Computed values

| formula | symmetry | case | method | remark | result | measured |
|---|---|---|---|---|---|---|
| TaCoNiPt | #216 | - | r²SCAN | - | atomic volume 13.2 Å³/atom | - |
| CsLuCl2Br2 | #160 | at 1.5 GPa | r²SCAN | - | atomic volume 31.9 Å³/atom | - |
| NaIn3Sb2Te2 | #115 | on the lattice of AgIn3Sb2Te2 | evGW@r2SCAN | - | calculated E_g^dir 1.294 eV | - |
| Hf6FeGa2 | #189 | at 8 GPa | r²SCAN | - | atomic volume 17.9 Å³/atom | - |
| NiRuF6 | #149 | -2% uniaxial strain along [1-100] | r²SCAN | - | average strain perpendicular to the loading direction 0.595 % | - |
| VCu2Ge | #139 | -1% uniaxial strain along [110] | PBEsol+DMFT | - | largest local d moment surviving at long times in the paramagnet 1.119 μB; largest instantaneous d-shell magnetic moment 2.196 μB; quasi-particle mass in units of the bare band mass 1.988 | - |
| Ru4FeAl3 | #123 | -2.25% uniaxial strain along [001] | PET-OMat-S (machine-learned potential) | - | E(ε) − E(0) 4.207 meV/atom; σ_uniaxial (tensile > 0) -4.611 GPa | - |
| ordered NbS0.5Se0.5Te | #156 | P3m1 order with 4% unlike pairs | r2SCAN+D3(BJ) | - | crystal density 6.397 g/cm^3; mean nearest-neighbour distance 2.639 Å; unit-cell parameter a 3.529 Å; c-axis length 26.57 Å | - |
| C5H4N2S2 | #11 | - | rVV10 | - | atomic volume 11.8 Å³/atom | - |
| Mn3NP | #63 | no spin | OFR2 | doubtful: it includes the strain energy of another functional's geometry | ΔE vs. FM start 216.9 meV per Mn atom | - |
| TiVN2 | #166 | -2.25% biaxial strain in the (0001) plane | GGA-PBEsol | - | mean density of states in a window of roughly ±0.2 eV centred on E_F 0.586 states/eV per atom; E(ε) − E(0) 16.45 meV/atom; ⟨σ_∥⟩ (tension positive) -13.13 GPa | - |
| MnIrO4 | #26 | - | rVV10 | - | mean density of states in a window of roughly ±0.4 eV centred on E_F 0.492 states/eV per atom; largest local magnetic moment (spin contribution) 2.621 μB | - |
| YNiGe2 | #63 | +1% biaxial strain in the (010) plane | r²SCAN | - | unit-cell parameter a 4.143 Å; length of lattice vector b 16.51 Å; c-axis length 4.147 Å; crystal density 6.857 g/cm^3; mean nearest-neighbour distance 2.512 Å; smallest first-neighbour distance of germanium 2.280 Å | - |
| melilite-type Sr2MnGe2OS6 | - | spins ferromagnetic | r²SCAN | - | atomic volume 23.6 Å³/atom | Sr2MnGe2OS6 (P-421m): volume = 23.42 Å³/atom (293 K, diffraction) |
| Fe2NiPdTe8 | C2/m | - | MACE-MPA-0 (machine-learned potential) | - | atomic volume 24.7 Å³/atom | - |
| TaTiMoPd | #99 | - | r²SCAN | - | atomic volume 16.2 Å³/atom | - |
| Ag2BiGaSe4 | #2 | C2/m order | r²SCAN | - | mean density of states in a window of roughly ±0.4 eV centred on E_F 0.187 states/eV per atom | - |
| Ir2Co3PtAl2 | Pmmm | +1% biaxial strain in the (001) plane, other dimensions held | HISS | - | magnetization M 0.88 μ_B/atom | - |
| MgIr2Ga2 | #127 | at 3 GPa | HSE | - | calculated VBM–CBM gap 0.00 eV | - |
| RhAl5 | P-3m1 | - | GGA-PBEsol | - | atomic volume 15.5 Å³/atom | - |
| YAu3As2 | C2/m | - | r²SCAN | doubtful: it includes the strain energy of another functional's geometry | heat of formation -0.44 eV atom⁻¹ | - |
| BiHf5N4 | C2/m | on the lattice of ScHf5N4 | r²SCAN | - | mean nearest-neighbour distance 2.092 Å; average nearest-neighbor distance at the 6-coordinate Bi site 2.585 Å | - |
| Zr2GaB | #166 | - | HSE | without LO-TO splitting | highest optical phonon frequency at Γ 507 cm⁻¹ | - |
| Ni3Au4 | #139 | spins alternating (110) planes | GGA-PBEsol | - | atomic volume 14.1 Å³/atom | - |